| Crystal | Space group | Case | Theory | Bulk modulus [GPa] | experimental value |
|---|---|---|---|---|---|
| monoclinic Co3Cu5 intermetallic | P2/m, No. 10 | - | EAM (force field) | 133 | - |
| In2GaAlSb4 | P3m1 | - | PET-MAD-S 1.6 (machine-learned potential) | 46 | - |
| hexagonal cadmium sulfide (CdS) | P6_3mc, No. 186 | in the CdSe lattice | PBEsol | 32 | unstrained CdS (P63mc): bulk modulus = 61.5 GPa |
| cubic vanadium tin antimonide (V6SnSb) | Pm-3, No. 200 | - | PET-OMat-S (machine-learned potential) | 153 | - |
| rock-salt GaAs | - | - | GFN1-xTB (tight binding) | 68 | GaAs (cubic, F-43m): bulk modulus = 75 GPa |
| wurtzite ZnTe | - | - | PBEsol | 51 | ZnTe (zincblende, F-43m): bulk modulus = 52 GPa (powder, high-pressure XRD) |
| Os4GeSi3 | R3 | - | PET-OMat-S (machine-learned potential) | 199 | - |
| orthorhombic ruthenium cobalt platinum silicide (RuCoPtSi6) | Cmmm, No. 65 | - | MACE-MPA-0 (machine-learned potential) | 150 | - |